DFT results

Formula; Symmetry; Case; Functional; V/N [Å^3/atom]; experiment
L10 PdAu; P4/mmm; -; rVV10; 17.1; -
L12 AuAg3; #221; -; RPBE; 18.3; -
Cs2PtC2; P-3m1; -; GGA-PBEsol; 28.2; volume 28.71 Å³/atom (diffraction)
antifluorite Na2Se; Fm-3m; -; PW91; 27.0; volume 26.31 Å³/atom (diffraction)
zinc blende SiC; -; under uniaxial strain of +1.2% in the [110] direction; PET-MAD-S 1.6 (machine-learned potential); 10.4; unstrained SiC (F-43m): volume 10.35 Å³/atom (diffraction)
bcc K; -; at 3 gigapascals; GGA-PBEsol; 48.1; K (Im-3m) at ambient pressure: volume 71.77 Å³/atom (66 K, diffraction)
AlGaScN3; #107; -; GGA-PBEsol; 9.8; -
CdAg2; #166; -; MACE-MPA-0 (machine-learned potential); 19.1; -